Computed values

At the r²SCAN+rVV10 level, KAgS (space group Cmcm, #63) shows a shear modulus of 12 GPa and a Young's modulus of 30 GPa.
According to G0W0@HSE06 with spin-orbit coupling, Cs2Te2 (space group Pbam, #55) (start: HSE06) has a calculated band gap of 2.63 eV.
According to r2SCAN meta-GGA, MnFe6Ga6 (space group Immm, #71) has a shear modulus of 69 GPa and a Young's modulus of 176 GPa.
At the r2SCAN meta-GGA level, the LiBaCaNbO5 (201) surface (space group P4/nmm, #129) shows a surface energy of 0.68 J/m².
At the HSE06 hybrid DFT level, BeAl2SiN4 (space group I-42m) shows a calculated band gap of 4.69 eV.
At the r2SCAN meta-GGA level, the Sc4HfN5 (001) surface (space group I4/m, #87) shows a work function of 2.29 eV.
According to r2SCAN meta-GGA, Zn2SiO4 (space group Pbca) has a volume of 11.5 Å³ per atom. In experiments on Zn2SiO4 (R-3), the volume is 12.52 Å³/atom (diffraction).
At the r2SCAN meta-GGA level, the HfZr2Ni2 (310) surface (space group P4/mbm, #127) (non-spin-polarized) shows a work function of 3.87 eV.
At the r2SCAN meta-GGA level, ZnSiAs2 (space group P-42c) shows a volume of 21.4 Å³ per atom.
According to r²SCAN+U, LiAg2CeF6 (space group Fm-3m, #225) has a calculated band gap of 0.00 eV.
According to r2SCAN meta-GGA, MoSi2 (space group Fddd, #70) has a density of 6.33 g/cm³, an energy above competing phases of 87 meV/atom, a cohesive energy of 5.36 eV/atom and a states at Fermi level of 0.11 per eV per atom. Experiment gives MoSi2 (I4/mmm) a density of 6.26 g/cm³ (theoretical full density).
According to r2SCAN meta-GGA, Ti9Si2C8 (space group P63/mmc) has a density of 4.58 g/cm³, an energy above competing phases of 31 meV/atom, a cohesive energy of 6.80 eV/atom and a states at Fermi level of 0.23 per eV per atom.